* monoclinic N5 Sc3 Y2 in C2/m, (100) face, 14.2 Å thin film: GGA-PBEsol electron affinity 2.79 eV
* hexagonal Hf1 N2 Ta1 in P$\bar{6}$m2: r²SCAN cell volume per atom 11.0 Å^3/atom
* orthorhombic PdS$_{2}$ (palladium disulfide) in Pbca: GGA-PBEsol cell volume per atom 18.7 Å^3/atom; vs measured: volume 18.99 Å³/atom (diffraction)
* TiSi2-type titanium digermanide, hafnium substituting for titanium (Hf$_{\mathrm{Ti}}$), doped with 12.5% hafnium: r²SCAN density of states within about 0.4 eV of the Fermi energy 0.356 states/eV per atom
* CdCl2-type cobalt dichloride, two-dimensional crystal, N = 3 layers: LDA+U total magnetic moment per atom 1.00 μB/atom
* cubic aluminium nitride in F$\bar{4}$3m, (110) face, 4.6 Å thin film: GGA-PBE (remark: doubtful: it includes the strain energy of another functional's geometry) specific surface energy 2.38 J/m²
* orthorhombic ordered Zr$_{0.5}$Ti$_{0.5}$O$_{2}$ in Pmma, (100) face, 3.9 Å thin film: GGA-PBEsol specific surface energy 0.70 J/m²
* AsPTe3 in C2/m, sheet, 2 layers: optB86b-vdW electron affinity 4.27 eV
* monoclinic ordered Sc$_{0.625}$Al$_{0.125}$In$_{0.25}$N in P2: GGA-PBEsol mean bond length at the Al site for 6-fold coordination 2.147 Å, mean bond length at the In site for 6-fold coordination 2.306 Å
* tetragonal Hf$_{2}$Si (dihafnium silicide) in I4/mcm, neutral interstitial hydrogen atom (H$_{\mathrm{i}}$), supercell size: 24 atoms, chemical potential limit: Si-rich: PET-OMat-S (machine-learned potential) formation energy E$_{f}$ -0.63 eV
* monoclinic ordered Ge$_{0.5}$Si$_{2.5}$N$_{4}$ in Pm, neutral nitrogen vacancy defect (Vac$_{\mathrm{N}}$) (site 2 of 8), 28-atom supercell, elemental reference states: SevenNet-0 (machine-learned potential) formation energy E$_{f}$ 5.32 eV
* alpha-lead monoxide, two-dimensional crystal, N = 3 layers: LDA E$_{vac}$ − E$_{VBM}$ 4.49 eV